Computed values

Q: What does SCAN give for tetragonal Sn2PbSi5 in P-42m, No. 111?
A: The computed band gap is 0.19 eV.

Q: What does MACE-MPA-0+D3(BJ) (machine-learned potential) give for trigonal GeSSe in P3m1, No. 156?
A: The volume is 21.0 Å³/atom.

Task: estimate the DFT-PBE result for Na3CoO3 in I-43m (-2.25% uniaxial strain along [001], other dimensions held).
Answer: largest spin moment on one atom 2.668 μB, energy relative to the unstrained cell 2.028 meV/atom and uniaxial stress, positive in tension -1.660 GPa

Task: estimate the DFT-PBEsol result for hexagonal Ba2FeTe3 in P-6, No. 174.
Answer: density 4.146 g/cm³, mean distance to the nearest neighbour 2.815 Å, lattice constant a 8.153 Å, lattice constant c 4.963 Å and mean distance from the Fe site to its 3 nearest neighbours 2.530 Å

In experiments on ZnSiO3 (C2/c), the volume is 11.05 Å³/atom (diffraction).
Q: What does DFT-PBE give for ZnSiO3 in Pmn21?
A: The volume is 14.2 Å³/atom.

Task: estimate the DFT-PBE result for cubic TiV4Mo in F-43m, No. 216.
Answer: volume 14.5 Å³/atom

Task: estimate the DFT-PBEsol result for Ti in Im-3m.
Answer: density of states within about 0.2 eV of the Fermi level 2.153 states/eV per atom and mean Fermi velocity 3.116 10⁵ m/s

Q: What does DFT-PBE give for tetragonal Li6ZnO4 in P4_2/nmc, No. 137?
A: The volume is 9.2 Å³/atom.

Task: estimate the DFT-r2SCAN result for monoclinic Al3B5As8 in Pm, No. 6.
Answer: lattice constant a 8.356 Å, lattice constant b 3.478 Å, lattice constant c 9.399 Å, density 4.470 g/cm³, mean distance to the nearest neighbour 2.071 Å and β of the conventional cell 92.71 °

Task: estimate the PET-OMat-S (machine-learned potential) result for trigonal CrNiP2 in P-3m1, No. 164.
Answer: volume 12.6 Å³/atom

Q: What does r2SCAN+SOC give for rhombohedral LiOsO3 in R-3c, No. 167 (+3% biaxial strain in the (0001) plane)?
A: The volume is 10.1 Å³/atom.

Experimentally, PbSnO3 (Fd-3m) has a band gap of 2.8 eV (powder, UV-vis diffuse reflectance).
Q: What does PBE+U give for cubic perovskite PbSnO3?
A: The computed smallest direct gap is 2.155 eV.

Task: estimate the r2SCAN+D3(BJ) result for Sr2OI2 in Cmmm (remark: doubtful: it includes the strain energy of another functional's geometry).
Answer: formation energy -2.36 eV/atom

Q: What does MACE-MPA-0 (machine-learned potential) give for RuFeS4 in P2/m?
A: The bulk modulus is 174 GPa.

Task: estimate the PBE+D3(BJ) result for hexagonal HfSTe in P6_3mc, No. 186.
Answer: volume 25.2 Å³/atom

Q: What does DFT-PBE give for Dy2Mn4Ni13Si9 in Fmmm?
A: The lattice constant a is 10.88 Å, the lattice constant b is 11.21 Å and the lattice constant c is 11.57 Å.

Q: What does DFT-r2SCAN give for trigonal ZrHf2S6 in P-3m1, No. 164?
A: The electron effective mass is 0.67 m_e.

Task: estimate the HSEsol result for a 2D slab of ordered InSbS1.5Te1.5.
Answer: computed smallest direct gap 0.663 eV

Q: What does DFT (LDA) give for GaAlAs2 in Cm (+0.75% uniaxial strain along [100])?
A: The computed smallest direct gap is 0.878 eV.

Task: estimate the PET-OMat-S (machine-learned potential) result for trigonal ordered Cd0.25Zn0.75S0.75Se0.25 in P3m1, No. 156 (+3% biaxial strain in the (0001) plane).
Answer: volume 23.4 Å³/atom

Q: What does DFT-PBE give for cubic CsPbCl3?
A: The hole mass (harmonic mean over directions) is 0.219 m_e.

Task: estimate the MACE-MPA-0 (machine-learned potential) result for orthorhombic Sr3Fe2O5 in Immm, No. 71 (+0.5% biaxial strain in the (001) plane).
Answer: volume 15.3 Å³/atom

As measured, NaI (Fm-3m) has a volume of 33.90 Å³/atom (diffraction).
Q: What does RPBE give for cubic NaI in Fm-3m, No. 225?
A: The volume is 37.4 Å³/atom.

Task: estimate the PBE+D3(BJ) result for monoclinic ZnSnO2 in P2_1/m, No. 11 (at 9 GPa).
Answer: volume 13.3 Å³/atom